Na2MnSnSTe3 in Cm
functional: PET-OMat-S (machine-learned potential)
lowest Γ-point phonon frequency excluding acoustic modes (imaginary reported as negative): 47.58 cm⁻¹

AgInSn in Pmc2_1
functional: r2SCAN+D3(BJ)
density of states within about 0.4 eV of the Fermi energy: 0.366 states/eV per atom

LaInAlGe2 in P3m1
functional: PET-OMat-S (machine-learned potential)
G_Hill: 28.56 GPa
VRH-averaged elastic modulus E: 73.05 GPa
elastic stiffness c11: 84.70 GPa
elastic stiffness c12: 34.72 GPa
elastic stiffness c13: 41.22 GPa
elastic stiffness c33: 93.28 GPa

HP-bismuth sesquioxide in P31c, -1.6% biaxial strain parallel to (0001)
functional: HSE06
atomic volume: 15.8 Å^3/atom
observed: unstrained Bi2O3 (P-421c): volume = 16.91 Å³/atom (diffraction)

LuScTe2BrCl in Pmm2
functional: rVV10
lowest Γ-point phonon frequency excluding acoustic modes (imaginary reported as negative): 46.97 cm⁻¹

Ti3CuAl2 in P3m1
functional: PBEsol
density of states within about 0.2 eV of the Fermi energy: 0.969 states/eV per atom
G_Hill: 25.29 GPa
VRH-averaged elastic modulus E: 70.51 GPa
elastic stiffness c11: 125.7 GPa
elastic stiffness c12: 106.9 GPa
elastic stiffness c13: 81.58 GPa

NbAuAl in P6_3/mmc
functional: LDA
remark: doubtful: it includes the strain energy of another functional's geometry
formation energy per atom: -0.33 eV atom⁻¹

V3Zn6Al2Ga in C2/m
functional: PET-OMat-S (machine-learned potential)
atomic volume: 14.2 Å^3/atom

IrNi5 in Cmmm
functional: r²SCAN
lowest Γ-point phonon frequency excluding acoustic modes (imaginary reported as negative): 146.2 cm⁻¹

HgIn2SeTe3 in P1
functional: r²SCAN
calculated bandgap: 0.93 eV

ordered Sr0.75Ca0.25Br2 in I4/mmm
functional: HSE12s
calculated bandgap: 5.29 eV

AgGa2AsSe2 in I-4m2
functional: r²SCAN
calculated minimum direct band gap: 0.328 eV

TaZrWMo in P4mm
functional: r2SCAN+SOC
density of states within about 0.2 eV of the Fermi energy: 1.160 states/eV per atom
average Fermi velocity: 4.633 10⁵ m/s

CdZn3SSe3 in Cm
functional: PBEsol
lowest Γ-point phonon frequency excluding acoustic modes (imaginary reported as negative): 42.14 cm⁻¹

MnIn in P6/mmm, [11-20] axis strained uniaxially by -2%
functional: r²SCAN
atomic volume: 21.1 Å^3/atom

Au3Ag2 in C2/m, at 4 GPa
functional: HSE06
calculated bandgap: 0.00 eV